First-principles data

[GGA-PBEsol] CoNi2Si6 [Fmmm, No. 69]: cell volume per atom = 13 Å^3/atom
[optB88-vdW] SnSb2Te4 [R-3m, No. 166]: cell volume per atom = 35 Å^3/atom [experiment: volume = 31.94 Å³/atom (diffraction)]
[DFT-LDA] MoPt [Pmma]: cell volume per atom = 15 Å^3/atom
[PET-OMat-S+D3(BJ) (machine-learned potential)] hafnon (hafnium silicate): cell volume per atom = 11 Å^3/atom [experiment: volume = 10.73 Å³/atom (diffraction)]
[MACE-MPA-0 (machine-learned potential)] Pd4Si3Ge [Pm]: cell volume per atom = 15 Å^3/atom
[r²SCAN+rVV10] boron nitride [P-6m2, No. 187]: cell volume per atom = 9 Å^3/atom [experiment: BN (F-43m): volume = 5.91 Å³/atom (diffraction)]
[SevenNet-l3i5 (machine-learned potential)] Cd2InGa3O8 [R-3m, No. 166]: cell volume per atom = 13 Å^3/atom
[r²SCAN+rVV10+SOC] ReSTe [R3m, No. 160]: cell volume per atom = 21 Å^3/atom [experiment: ReSTe (F-43m): volume = 21.19 Å³/atom (diffraction)]
[DFT-LDA] Sc2InAlGaN5 [Imm2]: cell volume per atom = 10 Å^3/atom
[PET-OMat-S (machine-learned potential)] CdHg2Te3 [Imm2]: cell volume per atom = 37 Å^3/atom
[GGA-PBEsol] Cd3HgSTe3 [R3m]: cell volume per atom = 32 Å^3/atom
[revPBE] Cd2HfSiO6 [Cm, No. 8]: cell volume per atom = 12 Å^3/atom
[GGA-PBE] Al3In [Pm-3m]: cell volume per atom = 19 Å^3/atom
[r²SCAN] hexagonal tungsten(VI) oxide [P6/mmm, No. 191]: cell volume per atom = 15 Å^3/atom [experiment: volume = 14.99 Å³/atom (diffraction)]
[PBE+D3(BJ)] SeS2 [C2]: cell volume per atom = 24 Å^3/atom
[GGA-PBE] YSc4N5 [C2/m]: cell volume per atom = 12 Å^3/atom
[GGA-PBE] NbTiO4 [Cmmm, No. 65]: cell volume per atom = 11 Å^3/atom
[GGA-PBEsol] Li6VPO8 [Pm, No. 6]: cell volume per atom = 10 Å^3/atom
[GGA-PBEsol] NaLi3Ge8N12 [Cm, No. 8]: cell volume per atom = 11 Å^3/atom
[GGA-PBEsol] TiMo [Cmmm, No. 65]: cell volume per atom = 15 Å^3/atom
[PET-OMAD-S (machine-learned potential)] Ga3PAsSb [P3m1, No. 156]: cell volume per atom = 24 Å^3/atom
[GGA-PBE] In2GaAl3P6 [Cm, No. 8]: cell volume per atom = 23 Å^3/atom
[GGA-PBE] Cd5Se4Te [I-4m2]: cell volume per atom = 31 Å^3/atom
[PBE+D3(BJ)] In2SeS [R3m, No. 160]: cell volume per atom = 27 Å^3/atom
[GGA-PBE] ScFeO3 [R32] (remark: not the ground state): cell volume per atom = 11 Å^3/atom
[GGA-PBEsol] YAl3N4 [R-3m, No. 166]: cell volume per atom = 10 Å^3/atom
[rev-vdW-DF2] Ge4SeS3 [R3m, No. 160]: cell volume per atom = 22 Å^3/atom
[MACE-MPA-0 (machine-learned potential)] SnSiO4 [P321, No. 150]: cell volume per atom = 20 Å^3/atom
[GGA-PBEsol] Sb2AsS2 [C2/m, No. 12]: cell volume per atom = 23 Å^3/atom [experiment: volume = 24.04 Å³/atom (diffraction)]
[GFN1-xTB (tight binding)] Al3InP4 [P-43m, No. 215]: cell volume per atom = 23 Å^3/atom
[PBE+D3(BJ)] zinc-blende AlAs [F-43m]: cell volume per atom = 23 Å^3/atom [experiment: volume = 22.67 Å³/atom (diffraction)]
[GGA-PBEsol] alpha-thorium: cell volume per atom = 30 Å^3/atom [experiment: volume = 32.86 Å³/atom (diffraction)]